Computed values

| compound | space group | theory | volume [Å³/atom] | experiment |
|---|---|---|---|---|
| Cs3LiZnSe2I2 | I-4m2, No. 119 | r2SCAN | 35.3 | - |
| Re8RuOs | Amm2, No. 38 | r2SCAN | 14.5 | - |
| NaF2 | I4/mmm | r2SCAN | 12.2 | - |
| β-PbO2 | P42/mnm | HSE06 | 13.9 | volume = 13.88 Å³/atom (diffraction) |
| In2TeO5 | P-1, No. 2 | r²SCAN+rVV10 | 13.5 | - |
| Cs5SiAs3 | P-62m, No. 189 | r2SCAN | 47.4 | Cs5SiAs3 (Pnma): volume = 38.42 Å³/atom (diffraction) |
| PtPo7O16 | C2/c, No. 15 | r2SCAN | 14.1 | - |
| AgGa3 | Pm-3m, No. 221 | r²SCAN+rVV10 | 17.4 | - |